DFT results

CaZnGa<sub>2</sub> intermetallic (R-3m) by AM05 → volume 20.5 Å³/atom
indium gallium aluminum phosphide (In<sub>2</sub>Ga<sub>4</sub>AlP<sub>7</sub>) (Imm2) by DFT-LDA → hole mass (harmonic mean over directions) 0.217 m_e
Mg<sub>4</sub>Cu<sub>3</sub>Ga intermetallic (P4/mmm), in the Mg<sub>4</sub>Au<sub>3</sub>Ga lattice by rev-vdW-DF2 → computed band gap 0.00 eV
2H-WTe<sub>2</sub>, +1.6% strain along the [0001] axis, no transverse cell relaxation by r2SCAN meta-GGA → computed band gap 1.01 eV; vs experiment: WTe2 (6-layer polytype, Pmn21): band gap = 0.03 eV (film, doped, 2 layers, 10 K, ARPES)
In<sub>6</sub>P<sub>2</sub>AsSb<sub>3</sub> (P3m1) by DFT-LDA → volume 29.2 Å³/atom
Ti (Pm-3n) by r2SCAN meta-GGA → density 4.478 g/cm³, mean distance to the nearest neighbour 2.686 Å, lattice constant a 5.217 Å, mean distance from the Ti site to its first shell of neighbours 3.006 Å; vs experiment: Ti (α (hcp), P63/mmc): density = 4.54 g/cm³ (293 K)
Zr<sub>2</sub>AgAl intermetallic (I4/mmm) by SCAN (remark: doubtful: it includes the strain energy of another functional's geometry) → energy of formation -0.30 eV/atom
Ga<sub>3</sub>AlTeSe<sub>2</sub>S (Pm) by PET-MAD-S 1.6+D3(BJ) (machine-learned potential) → shear modulus (Hill average) 20.86 GPa, Young's modulus (Hill average) 51.36 GPa, highest zone-centre vibration of the computed cell 425.6 cm⁻¹, energy of mixing from Ga4TeSe2S and Al4TeSe2S in the Pm structure 4.093 meV/atom, Poisson's ratio (Hill average) 0.231
Ba2CuAl7 (P-4m2) by r2SCAN meta-GGA (remark: doubtful) → density of states within about 0.2 eV of the Fermi level 0.351 states/eV per atom
potassium yttrium sulfide (KYS<sub>2</sub>) (R-3m), ε<sub>biax</sub> = +2% in the (11-20) plane by HSE06 hybrid DFT → computed band gap 3.30 eV; vs experiment: KYS2 (R-3m): band gap = 4.01 eV (doped, band edge in photoluminescence excitation)
GaInBP<sub>3</sub> (P3m1), ε<sub>biax</sub> = -0.5% in the (0001) plane by HSE06 hybrid DFT → computed band gap 0.94 eV
KIBr<sub>2</sub> (R-3m) by PBEsol+D4 → lowest optical phonon at the zone centre (negative if imaginary) 30.44 cm⁻¹, mean electronic relative permittivity 4.222, long-wavelength refractive index (mean over directions) 2.055, birefringence (extraordinary less ordinary index) 0.696